Computed values

Compound, Symmetry, Case, Functional, Cell volume per atom [A^3/atom], experiment
CrRhPtPd, "P4mm, No. 99", -, hybrid DFT (HSE06), 14.3, -
C8H8Br4, P21/c, -, r2SCAN+D3(BJ), 13.1, "volume 13.40 Å³/atom (173 K, diffraction)"
Hf₃RhMn₂Al₃, "P-62m, No. 189", -, DFT-PBEsol, 15.9, -
Cu₃IrIn₈, "Pm-3m, No. 221", 1.5 GPa, hybrid DFT (HSE06), 20.9, -
Zn4SeSTe2, Ama2, -, Stillinger-Weber (force field), 24.9, -
ordered Sn₀.₅Ge₀.₅Pb₃, "Pmm2, No. 25", 0.5 GPa, DFT (r2SCAN), 38.0, -
Bi₂InSbTe₆, "Pm, No. 6", -, r2SCAN+rVV10, 33.5, -
HgIrF₆, "R-3, No. 148", -, hybrid DFT (HSE06), 15.4, -
LuGe, "Cmcm, No. 63", -, DFT (LDA), 19.8, -
LuRh₂Ni, "P4/mmm, No. 123", -, PET-OMat-S (machine-learned potential), 15.2, -
MnIn₂Al₆, "P-62c, No. 190", -, DFT-PBEsol, 17.6, -
C₂H₂Cl₄, "P2₁/c, No. 14", -, HSE06+D3(BJ), 17.6, "volume 18.25 Å³/atom (150 K, diffraction)"
LiLuNiGe, "F-43m, No. 216", -, PET-OMat-S (machine-learned potential), 14.9, -
ordered In₀.₅Al₀.₂₅Ga₀.₂₅S, "C2, No. 5", 4 GPa, DFT-PBEsol, 20.2, -
ZrCu2Sn, P63/mmc, -, DFT-PBEsol, 16.5, -
Li3ScAs2, P-3m1, -, r2SCAN+SOC, 16.0, -